compound & symmetry & case & functional & cell volume per atom [Å³/atom] & measured \\
\hline
Hf2ZrTi3N6 & Cm & +2% biaxial strain in the (001) plane & DFT (PBEsol) & 10.8 & - \\
TaAsCl & R3m, No. 160 & P = 1 GPa & PBE+D3(BJ) & 18.9 & - \\
LaMn2Li3 & P6/mmm, No. 191 & -2.4% [1-100] uniaxial strain & DFT (PBEsol) & 18.6 & - \\
LaInV2O8 & I-4m2, No. 119 & - & DFT (PBE) & 14.2 & - \\
ordered Ge0.125Si0.875C & P3m1, No. 156 & +1% [0001] uniaxial strain & rVV10 & 10.9 & - \\
PbMgS2 & P3m1 & - & r2SCAN+rVV10 & 27.8 & - \\
SnF4 & I4/mmm & at 2 GPa & PBE+D3(BJ) & 13.0 & SnF4 (I4/mmm) at ambient pressure: volume 13.01 Å³/atom (diffraction) \\
21R-SiC & R3m & - & MACE-MPA-0 (machine-learned potential) & 10.6 & SiC (P3m1): volume 10.34 Å³/atom (diffraction) \\
MoCo2 & Fd-3m, No. 227 & +0.75% [001] uniaxial strain & EAM (force field) & 13.1 & - \\
NbMn & Cmmm, No. 65 & - & DFT (PBEsol) & 14.0 & - \\
PbHfO2S & Pmm2, No. 25 & P = 12 GPa & DFT (PBEsol) & 15.7 & - \\
AlCoPtNi & Pmmm, No. 47 & - & DFT (PBE) & 12.7 & - \\
Al7P4As3 & Cm, No. 8 & - & PET-OMAD-S (machine-learned potential) & 21.4 & - \\
FeTeSe & Pmn21, No. 31 & -1.5% [010] uniaxial strain & DFT (PBE) & 19.3 & - \\
cubic lanthanum aluminum oxide & Pm-3m, No. 221 & +1.5% [110] uniaxial strain & DFT (PBE) & 11.2 & unstrained LaAlO3 (Pm-3m): volume 11.11 Å³/atom (diffraction) \\
Ag2CuSn & Pmn21, No. 31 & under biaxial strain of -1% in the (001) plane & DFT (PBEsol) & 16.7 & - \\